DFT-LDA run on Mo₃Ir in Pmm2, at the lattice parameters of Ru₃Ir finished: calculated band gap = 0.00 eV [observed: unstrained Mo3Ir (Pm-3n): band gap = 0 eV (a metal, no gap)]
DFT (PBE) run on rock-salt cesium bromide in Fm-3m, 3 GPa finished: mean electronic relative permittivity = 2.783 [observed: CsBr (Pm-3m) at ambient pressure: electronic permittivity = 2.87]